Simulation summary

- rhombohedral CrNbCSi [R3m, No. 160]: PBEsol total magnetic moment per atom 0.11 μ_B/atom
- CoPd [C2/m]: vdW-DF-cx total magnetic moment per atom 1.09 μ_B/atom [experiment: CoPd (phase not stated): saturation moment per atom 1.16 μB]
- monoclinic sodium vanadium oxide Na5VO5 [C2/c, No. 15]: r²SCAN total magnetic moment per atom 0.00 μ_B/atom
- WVS4 [P-6m2], -0.5% biaxial strain in the (0001) plane: PBE+D3(BJ) total magnetic moment per atom 0.12 μ_B/atom
- orthorhombic intermetallic FePt2Pd [Pmmm, No. 47]: r²SCAN total magnetic moment per atom 1.08 μ_B/atom
- hexagonal FeBC [P63mc, No. 186], lattice fixed to that of OsBC: LAK total magnetic moment per atom 1.00 μ_B/atom
- Co3Sn2S2 [R-3m]: LDA total magnetic moment per atom 0.11 μ_B/atom [experiment: saturation moment per atom 0.1286 μB (single crystal, 2 K, SQUID magnetometry)]
- Sc3V3Tl2C2 [P-4m2], -0.5% biaxial strain in the (110) plane: LDA total magnetic moment per atom 0.27 μ_B/atom